{"compound": "SnSi₇", "space_group": "P4̄3m, no. 215", "system": "neutral Si-on-Sn antisite defect, 32-atom cell, Si-rich growth conditions", "method": "r²SCAN", "formation enthalpy [eV]": 0.0}
{"compound": "niobium phosphide (NbP)", "space_group": "I4₁md, no. 109", "system": "(110) face, 14.2 Å thick", "method": "GGA-PBE", "E_surf [J/m^2]": 2.2}
{"compound": "RbO3Br", "space_group": "R3m", "method": "GGA-PBEsol", "volume [Å³/atom]": 18}
{"compound": "SnPtCdLi(110) slab", "space_group": "F4̄3m, no. 216", "system": "9.2 Å thick", "method": "PET-OMAD-S (machine-learned potential)", "E_surf [J/m^2]": 0.8}
{"compound": "rosiaite-type calcium metaantimonate", "method": "r²SCAN", "cell length a [Å]": 5.257, "lattice constant c [Å]": 5.031, "crystallographic density Dx [g/cm³]": 5.235, "average distance from each atom to its closest neighbor [Å]": 2.039, "min. internuclear distance [Å]": 1.993, "measured": "a = 5.24, c = 5.022 Å (294 K, diffraction)"}
{"compound": "Bi2TiWO8", "space_group": "C2", "system": "neutral O vacancy (site 3 of 4), 24-atom cell, from the pure elements", "method": "GGA-PBE", "formation enthalpy [eV]": 4.2}
{"compound": "In₃La(111) slab", "space_group": "Pm3̄m, no. 221", "system": "8.1 Å thick", "method": "GGA-PBEsol", "DOS near EF (about ±0.2 eV) [states/eV per atom]": 0.899}
{"compound": "SnZrSe₄", "space_group": "P2/m, no. 10", "system": "In-for-Sn substitution, at -3% equibiaxial strain parallel to the (100) plane ({0001} in the hexagonal setting), 1 of every 4 replaced", "method": "PET-OMat-S (machine-learned potential)", "remark": "doubtful: it includes the strain energy of another functional's geometry", "substitution energy E_sub [eV]": 0.1}
{"compound": "Ti₂LaKO₆(100) slab", "space_group": "I4̄2m, no. 121", "system": "8.3 Å thick", "method": "SevenNet-0 (machine-learned potential)", "E_surf [J/m^2]": 0.8}
{"compound": "NiCoSi₂(100) slab", "space_group": "Pmn2₁, no. 31", "system": "6.3 Å thick", "method": "PET-OMAD-S (machine-learned potential)", "E_surf [J/m^2]": 2.3}
{"compound": "bcc iron(111) slab", "space_group": "Im3̄m, no. 229", "system": "8.9 Å thick", "method": "WC", "remark": "doubtful: it includes the strain energy of another functional's geometry", "E_surf [J/m^2]": 3.2, "measured": "Fe (δ, Im-3m): mean surface energy = 2.08 J/m² (polycrystal)"}
{"compound": "ZnCdO₂", "space_group": "Pmm2, no. 25", "system": "(100) biaxial strain ε∥ = +1%, ordered-cell indexing", "method": "HSE06+D3(BJ)-ATM", "calculated largest energy gap near the Fermi level [eV]": 1.339, "calculated E_LUMO − E_HOMO [eV]": 1.339}
{"compound": "ZnMg₃O₄", "space_group": "Pmmm, no. 47", "system": "neutral vacant Mg site (site 1 of 2), vs. pure elements, 32 atoms/cell", "method": "PBE+D3", "remark": "doubtful: it includes the strain energy of another functional's geometry", "formation enthalpy [eV]": 8.4}
{"compound": "Ti₂ZrHfSe₈", "space_group": "Pmm2, no. 25", "system": "In-for-Ti substitution (site 1 of 2), on 1 of 4 sublattice sites", "method": "GGA-PBEsol", "cell length a [Å]": 3.605, "unit cell dimension b [Å]": 5.221, "lattice constant c [Å]": 16.18, "average distance from the impurity site to the 6 nearest atoms [Å]": 2.737, "ΔV_atom/V_atom [%]": 2.355}
{"compound": "chalcopyrite magnesium silicon arsenide", "space_group": "I4̄2d, no. 122", "method": "PET-OMat-S (machine-learned potential)", "elastic stiffness constant C44 [GPa]": 41.77, "Hill-averaged Poisson ratio": 0.284, "polycrystalline longitudinal elastic wave velocity vl [km s⁻¹]": 5.258, "transverse wave speed cT in a polycrystalline solid [km s⁻¹]": 2.887, "Debye temperature from elastic constants [K]": 331.7}
{"compound": "AlGaO₃", "space_group": "R32, no. 155", "system": "Ce-for-Al substitution, on 1 of 8 sublattice sites", "method": "HSE", "calculated largest energy gap near the Fermi level [eV]": 3.329, "calculated E_LUMO − E_HOMO [eV]": 1.768, "net spin magnetisation per cell [μB]": 1, "maximum site-projected spin moment [μB]": 0.890, "measured": "AlGaO3 (alloy, R-3c): band gap = 6.45 eV (film, XPS energy-loss onset)"}
{"compound": "ZrSSe", "space_group": "P3m1", "system": "sheet, 1 layer", "method": "PBE+D3(BJ)", "formation energy [eV/atom]": -1.4}
{"compound": "ReCrO₄", "space_group": "P4̄3m, no. 215", "system": "N-for-O substitution, 3.12% N substitution", "method": "optB88-vdW", "remark": "doubtful: the moment doesn't fit the electron count, so bands are partly filled on this k-mesh", "calculated E_LUMO − E_HOMO [eV]": 0.000}
{"compound": "K", "space_group": "Im-3m", "system": "(111) surface, 12.2 Å film", "method": "GGA-PBE", "average distance from each atom to its closest neighbor [Å]": 4.461, "separation of the film's two opposite outermost atomic planes [Å]": 10.41, "min. internuclear distance [Å]": 4.442}
{"compound": "NiPdSi₂(100) slab", "space_group": "Pmn2₁, no. 31", "system": "8.5 Å thick", "method": "GGA-PBE", "E_surf [J/m^2]": 1.5}
{"compound": "Sn₂AuPd", "system": "(101̄0) surface slab, ca. 15 Å thick", "method": "GGA-PBEsol", "DOS near EF (about ±0.2 eV) [states/eV per atom]": 0.456}
{"compound": "In₃Lu", "space_group": "Pm3̄m, no. 221", "system": "Sc-for-Lu substitution, on 1 of 8 sublattice sites", "method": "GGA-PBE", "remark": "doubtful: it includes the strain energy of another functional's geometry", "substitution energy E_sub [eV]": 0.0}
{"compound": "lead selenide (PbSe)", "system": "nanosheet", "method": "GGA-PBE", "remark": "doubtful", "E_vac − E_CBM [eV]": 4.5}
{"compound": "chalcopyrite silver gallium telluride(110) slab", "system": "8.9 Å thick", "method": "HSE", "E_vac − E_CBM [eV]": 3.7}